First-principles data

Compound, Space group, System, Method, Remark, Result, measured
ZrTiO4, C2/m, -, HSE, -, calculated band gap 4.2 eV, "ZrTiO4 (alloy, Pbcn): band gap 3.65 eV (diffuse reflectance at room temperature)"
Nb3Cr5N4, P4mm, "Fe at the Cr position (site 2 of 5), 1-in-20 replacement", r²SCAN, doubtful, lattice constant a 3.011 Å; lattice constant c 14.64 Å; mean distance from the doped site to its nearest neighbour 2.056 Å; change in volume per atom -0.242 %, -
Zr6PdBi2, P31m, "Cd at the Bi position, 1-in-6 replacement", GGA-PBEsol, -, density of states within about 0.4 eV of the Fermi level 0.890 states/eV per atom, -
Sr2ZnGeN, P21/m, "(010) surface, 3.8 Å film", HSE, doubtful: it includes the strain energy of another functional's geometry, surface energy 0.6 J/m2, -
InAl2AsSb2, Imm2, "(010) surface, 6.5 Å slab", HSE, -, mean distance to the nearest neighbour 2.565 Å; distance between the film's outermost nuclei 4.989 Å; shortest distance between two atoms 2.460 Å, -
Nb4GeSe8, C2/m, "two-dimensional structure, 2L", vdW-DF2, -, work function 5.7 eV, -
Y3Co2Zn, P4/mmm, "(110) surface, 4.7 Å slab", PBEsol+DMFT, -, calculated band gap 0.0 eV, -
Pd4CuNiIn6, I4/mmm, -, r²SCAN-L, -, density of states within about 0.4 eV of the Fermi level 0.303 states/eV per atom, -
Mg5Rh6Sn, Cmmm, "(010) surface, 13.1 Å slab", HSE, doubtful, density of states within about 0.2 eV of the Fermi level 0.392 states/eV per atom, -
Zn2Ga3Al6, R-3m, "neutral antisite Ga on the Zn sublattice, 44-atom simulation cell, with respect to the elemental phases", LDA, doubtful: it includes the strain energy of another functional's geometry, formation energy -0.1 eV, -
LiC2HO2, P-1, "N at the C position (next to 1 H), 1-in-12 replacement", GGA-PBEsol, -, net spin moment of the cell 1 μB; largest spin moment on one atom 0.255 μB, -
Y8C3NSe4, R-3m, "Te substituting for Se (site 1 of 2), 1 in 8", HSE, -, substitution energy 1.5 eV, -
VMn2Al5, I4/mmm, "(100) surface, 9.5 Å slab", r²SCAN, doubtful, density of states within about 0.2 eV of the Fermi level 0.378 states/eV per atom; spin polarisation near the Fermi level -20.33 %; largest spin moment on one atom 3.472 μB, -
La6RhCo, R-3, "(10-10) surface, 9.7 Å slab", r²SCAN, -, work function 2.7 eV, -
lead selenide (PbSe), P63/mmc, "(10-10) surface, 7.3 Å slab", GGA-PBEsol, -, surface energy 0.3 J/m2, -
hexagonal InGaO3, P63/mmc, "Pb at the In position, dopant: Pb, 16.7%", r²SCANh, "doubtful: the moment doesn't fit the electron count, so bands are partly filled on this k-mesh", calculated widest gap near the Fermi level 1.313 eV; calculated gap between filled and empty levels 0.000 eV; net spin moment of the cell 0.778 μB; largest spin moment on one atom 0.218 μB, "undoped InGaO3 (β-Ga2O3 type, C2/m): band gap 3.3 eV (approximate)"